Calculations on Fe64PdSi63 [Pm-3m] with DFT-r2SCAN (remark: the magnetic order is undecided) yield a largest atomic moment of 0.40 μB, a magnetisation of 0.00 T, a size of the spin polarisation at Fermi level of 0.00 % and a lead of parallel spins over the best other order of -1 meV per magnetic atom.
With DFT-r2SCAN, we obtain for NbTe5 [Cmcm] a largest atomic moment of 0.70 μB, a magnetisation of 0.00 T, a size of the spin polarisation at Fermi level of 0.00 % and a lead of parallel spins over the best other order of -26 meV per magnetic atom.
With DFT-HSE06, we obtain for Bi2NiO6 [P42/mnm] a largest atomic moment of 1.72 μB, a magnetisation of 0.00 T and a lead of parallel spins over the best other order of -8 meV per magnetic atom.
With DFT-r2SCAN, we obtain for LaMn6Ge6 [Cmmm] a largest atomic moment of 3.54 μB, a magnetisation of 0.00 T, a size of the spin polarisation at Fermi level of 0.00 % and a lead of parallel spins over the best other order of -20 meV per magnetic atom.
Calculations on Ca3CrZr4(AsO4)8 [I-42m] with B3LYP (remark: the magnetic order is undecided) yield a largest atomic moment of 3.27 μB and a magnetisation of 0.08 T.
Calculations on FeCo2B [Pnma] with DFT-r2SCAN yield a largest atomic moment of 2.79 μB, a magnetisation of 1.70 T and a size of the spin polarisation at Fermi level of 55 %.
With r2SCAN+rVV10, we obtain for Sc3Ni2Ir [P-3m1] a largest atomic moment of 0.36 μB, a magnetisation of 0.02 T and a size of the spin polarisation at Fermi level of 7 %.
With r2SCAN+rVV10, we obtain for MoIn7Ga8Sb16 [I-42m] a largest atomic moment of 2.07 μB, a magnetisation of 0.03 T and a lead of parallel spins over the best other order of 6 meV per magnetic atom.
With DFT-r2SCAN, we obtain for CeZrSb [I4/mmm] a largest atomic moment of 1.22 μB, a magnetisation of 0.00 T, a size of the spin polarisation at Fermi level of 0.00 % and a lead of parallel spins over the best other order of -9 meV per magnetic atom.
With r2SCAN+U, we obtain for pyrochlore Y2Mn2O7 a largest atomic moment of 2.71 μB, a magnetisation of 0.57 T and a lead of parallel spins over the best other order of 5 meV per magnetic atom. Experiment gives it a saturation moment per atom of 0.4818 μB (powder, 5 K, magnetization versus field).
With r2SCANh, we obtain for La7Ti8VSb8O48 [P312] (remark: the magnetic order is undecided) a largest atomic moment of 1.71 μB and a magnetisation of 0.02 T.
With r2SCAN+rVV10, we obtain for Hg7Cd24RuTe32 [P-43m] a largest atomic moment of 2.48 μB, a magnetisation of 0.00 T and a lead of parallel spins over the best other order of -7 meV per magnetic atom.
Calculations on Tc3Fe2Si3 [P63/mcm] with DFT-r2SCAN yield a largest atomic moment of 2.19 μB, a magnetisation of 0.00 T, a size of the spin polarisation at Fermi level of 0.00 % and a lead of parallel spins over the best other order of -130 meV per magnetic atom.
Calculations on 4H hexagonal perovskite barium rhodate with DFT-r2SCAN yield a largest atomic moment of 0.53 μB, a magnetisation of 0.17 T, a size of the spin polarisation at Fermi level of 98 % and a lead of parallel spins over the best other order of 16 meV per magnetic atom.
Calculations on Co8Ga [I4/mmm] with DFT-r2SCAN yield a largest atomic moment of 1.87 μB, a magnetisation of 1.63 T, a size of the spin polarisation at Fermi level of 52 % and a lead of parallel spins over the best other order of 193 meV per magnetic atom.
With DFT-HSE06, we obtain for Gd7Ni8TiO16 [P-1] (remark: the magnetic order is undecided) a largest atomic moment of 6.87 μB, a magnetisation of 1.01 T and a lead of parallel spins over the best other order of -4 meV per magnetic atom.
Calculations on Mg7CdV8O16 [P-1] with DFT-HSE06 yield a largest atomic moment of 2.20 μB, a magnetisation of 0.00 T and a lead of parallel spins over the best other order of -236 meV per magnetic atom.
Calculations on CoCr2Se4 [C2/m] with DFT-r2SCAN yield a largest atomic moment of 2.81 μB, a magnetisation of 0.00 T and a lead of parallel spins over the best other order of -44 meV per magnetic atom.
Calculations on Au3In20VSe32 [Cm] with r2SCAN+rVV10 (remark: the magnetic order is undecided) yield a largest atomic moment of 2.33 μB, a magnetisation of 0.02 T, a size of the spin polarisation at Fermi level of 11 % and a lead of parallel spins over the best other order of 4 meV per magnetic atom.
Calculations on BiNb2O6 [C2/m] with DFT-r2SCAN yield a largest atomic moment of 0.19 μB, a magnetisation of 0.00 T, a size of the spin polarisation at Fermi level of 0.00 % and a lead of parallel spins over the best other order of -7 meV per magnetic atom.
With r2SCAN+U, we obtain for Mg3MnO4 [R-3m] a largest atomic moment of 4.23 μB, a magnetisation of 0.00 T and a lead of parallel spins over the best other order of -52 meV per magnetic atom.
Calculations on Cs2Pd2Au [R-3m] with r2SCAN+rVV10 (remark: the magnetic order is undecided) yield a largest atomic moment of 0.01 μB, a magnetisation of 0.02 T and a size of the spin polarisation at Fermi level of 16 %.
With DFT-r2SCAN, we obtain for Sr6VO8 [Fm-3m] (remark: the magnetic order is undecided) a largest atomic moment of 0.81 μB, a magnetisation of 0.00 T and a lead of parallel spins over the best other order of -1 meV per magnetic atom.
With DFT-r2SCAN, we obtain for lithium nickel silicate [Pmn21] a largest atomic moment of 1.59 μB, a magnetisation of 0.00 T and a lead of parallel spins over the best other order of -12 meV per magnetic atom.
With r2SCAN+rVV10, we obtain for In17ReSe27 [P1] a largest atomic moment of 1.40 μB, a magnetisation of 0.00 T and a lead of parallel spins over the best other order of -3 meV per magnetic atom.
With r2SCAN+U, we obtain for W17O47 [P2/m] (remark: the magnetic order is undecided) a largest atomic moment of 0.62 μB, a magnetisation of 0.02 T, a size of the spin polarisation at Fermi level of 7 % and a lead of parallel spins over the best other order of -5 meV per magnetic atom.
With DFT-r2SCAN, we obtain for Mg2Ti7O15 [P21/m] a largest atomic moment of 0.46 μB, a magnetisation of 0.08 T and a size of the spin polarisation at Fermi level of 99 %.
Calculations on Ti16MnC8As7 [P-6m2] with DFT-PBEsol yield a largest atomic moment of 3.28 μB, a magnetisation of 0.00 T, a size of the spin polarisation at Fermi level of 0.00 % and a lead of parallel spins over the best other order of -48 meV per magnetic atom.
Calculations on La7InAl7VO24 [P1] with r2SCANh (remark: the magnetic order is undecided) yield a largest atomic moment of 1.56 μB, a magnetisation of 0.05 T and a lead of parallel spins over the best other order of 0.0 meV per magnetic atom.
Calculations on Mn3V2Si3O12 [Ia-3d] with r2SCAN+U (remark: the magnetic order is undecided) yield a largest atomic moment of 4.40 μB, a magnetisation of 1.07 T and a lead of parallel spins over the best other order of 0.0 meV per magnetic atom.
Calculations on Ca4ZnFe3Si8O24 [P2] with r2SCAN+U (remark: the magnetic order is undecided) yield a largest atomic moment of 3.49 μB, a magnetisation of 0.10 T and a lead of parallel spins over the best other order of -1 meV per magnetic atom.
Calculations on ScFeCo2 [Fm-3m] with DFT-r2SCAN yield a largest atomic moment of 3.09 μB, a magnetisation of 1.11 T, a size of the spin polarisation at Fermi level of 59 % and a lead of parallel spins over the best other order of 208 meV per magnetic atom.